Simulation summary

CSi11 (#8)
functional: MACE-MPA-0 (machine-learned potential)
volume: 18.8 A^3/atom

TiNbN2 (P4/mmm)
functional: DFT-PBE
volume: 10.4 A^3/atom

Pb3ZrSn2O9 (#25), +1% biaxial strain in the (001) plane
functional: DFT-PBEsol
volume: 14.1 A^3/atom

wurtzite copper monochloride (#186), +2% uniaxial strain along [1-100]
functional: GFN1-xTB (tight binding)
volume: 21.0 A^3/atom
measured: unstrained CuCl (P63mc): volume 21.25 Å³/atom (diffraction)

BaSrHfTiO6 (#47), -0.75% uniaxial strain along [001]
functional: MACE-MPA-0 (machine-learned potential)
volume: 13.5 A^3/atom

Mg2Cd2CaZnSe6 (Cm)
functional: r2SCAN+D3(BJ)-ATM
volume: 27.5 A^3/atom

In5PAs4 (#119), +4.5% biaxial strain in the (001) plane
functional: GFN1-xTB (tight binding)
volume: 28.3 A^3/atom

Ga4PAs3 (P-4m2)
functional: DFT-PBEsol
volume: 22.0 A^3/atom

PtNi3Si4 (#146)
functional: MACE-MPA-0 (machine-learned potential)
volume: 12.1 A^3/atom

L10 NiCu (P4/mmm), +1% uniaxial strain along [110]
functional: DFT (LDA)
volume: 10.5 A^3/atom

La2NiSiO6 (#123), at 6 GPa
functional: DFT-PBEsol
remark: not the ground state
volume: 10.5 A^3/atom

Zr3Mo3C4Si2 (P-3m1)
functional: SevenNet-l3i5 (machine-learned potential)
volume: 13.5 A^3/atom

CuPt-ordered Ga2PAs (R3m)
functional: DFT-PBE
volume: 22.2 A^3/atom

TiSeTe (#6)
functional: PBE+D3(BJ)
volume: 23.5 A^3/atom

zinc germanium dinitride (ZnGeN2) (#26)
functional: PW91
volume: 11.7 A^3/atom
measured: ZnGeN2 (Pna21): volume 11.40 Å³/atom (diffraction)

Ge2SeTe (#8), +1.5% uniaxial strain along [010]
functional: DFT-PBEsol
volume: 24.1 A^3/atom